Calculated properties

* GeHfO4 [F-43m]: DFT (LDA) V/N 25 Å^3/atom; vs experiment: GeHfO4 (I41/a): volume 10.34 Å³/atom (diffraction)
* monoclinic zirconium(IV) oxide [P2_1/c], under biaxial strain of -1.5% in the (001) plane: DFT-PBE V/N 12 Å^3/atom; vs experiment: unstrained ZrO2 (P21/c): volume 11.74 Å³/atom (diffraction)
* LuTaS2 [R-3m]: DFT-PBE V/N 18 Å^3/atom
* α-cristobalite-like carbon dioxide: CHGNet 0.3.0 (machine-learned potential) V/N 8 Å^3/atom; vs experiment: CO2 (Pa-3): volume 14.82 Å³/atom (150 K, diffraction)
* ordered Ge0.875Si0.125 [Cm]: GFN1-xTB (tight binding) V/N 24 Å^3/atom
* Mo2Ir [Fm-3m], at 3 GPa: PET-OMat-S (machine-learned potential) V/N 18 Å^3/atom
* ordered Mg0.5Zn0.5O [Cm], under biaxial strain of -0.5% in the (010) plane: SevenNet-0 (machine-learned potential) V/N 12 Å^3/atom
* MoSiC2 [P3m1], under biaxial strain of +2.4% in the (0001) plane: PET-OMat-S (machine-learned potential) V/N 12 Å^3/atom